| Compound | Space group | Case | observed | Functional | Remark | Result |
|---|---|---|---|---|---|---|
| zinc-blende AlAs | F-43m | on the r2SCAN structure | refractive index 2.97 (300 K) | r2SCAN with independent particles and HSE06's gap, at long wavelengths | - | refractive index 2.84; birefringence 0.000 |
| perovskite CoKF3 | Pm-3m | structure from r2SCAN with a Hubbard U correction | refractive index 1.468 (powder, at 589 nm, grain immersion) | DFT (PBEsol) | on the structure from r²SCAN+U, of the electrons alone, at long wavelengths | refractive index 1.82; birefringence 0.000 |
| ZnGd2BaO5 | Pnma | at the r²SCAN equilibrium geometry | - | HSE06 hybrid DFT | on the structure from r²SCAN, of the electrons alone, at long wavelengths | refractive index 2.03; birefringence 0.0220 |
| β-MoAg2O4 | - | - | - | r2SCAN+D3 | D3 may have made this false; of the electrons alone, at long wavelengths | refractive index 2.21; birefringence 0.000 |
| zinc-blende ZnSe | F-43m | - | refractive index 2.44 (in the infrared) | DFT (PBEsol) | of the electrons alone, at long wavelengths | refractive index 2.73; birefringence 0.000 |
| chalcopyrite GaAgS2 | - | at the r²SCAN equilibrium geometry | refractive index 2.32 (chalcopyrite) | r2SCAN with independent particles and G0W0's gap, at 589 nm | - | refractive index 2.57 |
| wulfenite (MoPbO4) | - | - | refractive index 2.36 (wulfenite, at 589 nm, mean index, natural mineral), size of the birefringence 0.122 (wulfenite, at 589 nm) | PBE+U | of the electrons alone, at long wavelengths | refractive index 2.25; birefringence 0.0909 |
| calcite-type FeCO3 | - | - | refractive index 1.789 (calcite type, geometric mean of ordinary (twice) and extraordinary indices), size of the birefringence 0.24 (siderite, at 589 nm) | HSE06+D3 | D3 may have made this false; of the electrons alone, at long wavelengths | refractive index 1.79; birefringence 0.222 |
| calciotantite (Ta4CaO11) | - | - | - | BLYP | of the electrons alone, at long wavelengths | refractive index 2.27; birefringence 0.0504 |
| α-CsCl | Pm-3m | - | refractive index 1.606 (cubic, single crystal, at 10000 nm, 298 K) | r2SCAN meta-GGA | of the electrons alone, at long wavelengths | refractive index 1.64; birefringence 0.000 |
| LiF | Fm-3m | - | refractive index 1.392 (single crystal, average index) | HSE06 hybrid DFT | of the electrons alone, at long wavelengths | refractive index 1.40; birefringence 0.000 |
| BiMg2VO6 | Pnma | - | - | HSEsol | of the electrons alone, at long wavelengths | refractive index 1.91; birefringence 0.131 |
| YAG (Y3Al5O12) | Ia-3d | on the r2SCAN structure | refractive index 1.83 (garnet, single crystal, at 589 nm, synthetic crystal) | r2SCAN with independent particles and HSE06's gap, at long wavelengths | - | refractive index 1.79; birefringence 0.000 |
| FeBaF4 | Cmc21 | - | - | RPBE | of the electrons alone, at long wavelengths | refractive index 1.61; birefringence 0.0756 |
| alpha-LiIO3 | - | - | refractive index 1.86 (single crystal), size of the birefringence 0.15 (α, single crystal, approximate, no - ne) | revPBE | of the electrons alone, at long wavelengths | refractive index 1.78; birefringence 0.148 |
| t-ZrO2 | - | - | ZrO2 (baddeleyite, P21/c): size of the birefringence 0.07 (greatest minus least index); ZrO2 (tetragonal, P42/nmc): refractive index 2.05 (film, visible region, approximate) | DFT (PBEsol) | of the electrons alone, at long wavelengths | refractive index 2.36; birefringence 0.131 |
| NaCl-type BaS | - | - | refractive index 2.155 (at 589 nm) | HSE06+D3 | of the electrons alone, at long wavelengths | refractive index 2.09; birefringence 0.000 |
| MgTe2O5 | Pbcn | - | - | PBE+D3 | of the electrons alone, at long wavelengths | refractive index 2.15; birefringence 0.176 |
| ceria (CeO2) | Fm-3m | - | refractive index 2.18 (at 550 nm) | r2SCAN+D3 | of the electrons alone, at long wavelengths | refractive index 2.63; birefringence 0.000 |
| brucite MgO2H2 | P-3m1 | r2SCAN+rVV10 optimized structure | refractive index 1.566 (brucite, single crystal, at 589 nm, mean of principal indices), size of the birefringence 0.021 (brucite, optically positive) | r2SCAN meta-GGA | of the electrons alone, at long wavelengths | refractive index 1.59; birefringence 0.00390 |
| LiGdF4 | I41/a | - | - | HSEsol | of the electrons alone, at long wavelengths | refractive index 1.50; birefringence 0.0348 |
| cristobalite-type BPO4 | - | at the r2SCAN+D4 geometry | refractive index 1.597 (high-cristobalite type, at 589 nm, mean index), size of the birefringence 0.0056 (at 589 nm) | r2SCAN meta-GGA | of the electrons alone, at long wavelengths | refractive index 1.60; birefringence 0.00754 |
| B1 RbF | - | - | refractive index 1.398 (cubic, at 589 nm, 298 K) | revPBE | of the electrons alone, at long wavelengths | refractive index 1.41; birefringence 0.000 |
| ZnEr2BaO5 | Pnma | - | - | HSEsol | of the electrons alone, at long wavelengths | refractive index 2.00; birefringence 0.0138 |
| rock-salt KF | - | - | refractive index 1.36 (298 K, visible light) | BLYP | of the electrons alone, at long wavelengths | refractive index 1.39; birefringence 0.000 |
| wolframite WNiO4 | - | - | - | HSE06 hybrid DFT | of the electrons alone, at long wavelengths | refractive index 2.21; birefringence 0.121 |
| CaWO4 | I41/a | - | refractive index 1.92 (at 430 nm), size of the birefringence 0.016 (scheelite, single crystal, at 589 nm) | BLYP | of the electrons alone, at long wavelengths | refractive index 1.91; birefringence 0.00993 |
| cubic SrF2 | Fm-3m | - | refractive index 1.438 (single crystal, at 589 nm, undoped, refractometer) | HSE06 hybrid DFT | of the electrons alone, at long wavelengths | refractive index 1.45; birefringence 0.000 |
| tetragonal WPbO4 | - | - | refractive index 2.3 (single crystal), size of the birefringence 0.08 (stolzite, at 589 nm) | RPBE | of the electrons alone, at long wavelengths | refractive index 2.12; birefringence 0.0624 |
| rhombohedral B4C | R-3m | r2SCAN+rVV10 optimized structure | refractive index 3.19 (at 18500 nm) | r2SCAN meta-GGA | of the electrons alone, at long wavelengths | refractive index 2.80; birefringence 0.282 |
| CaCuP2O7 | P21/c | - | - | RPBE | of the electrons alone, at long wavelengths | refractive index 1.87; birefringence 0.208 |
| hexagonal perovskite Nb4Ba5O15 | - | - | - | r2SCAN+D3 | of the electrons alone, at long wavelengths | refractive index 2.16; birefringence 0.129 |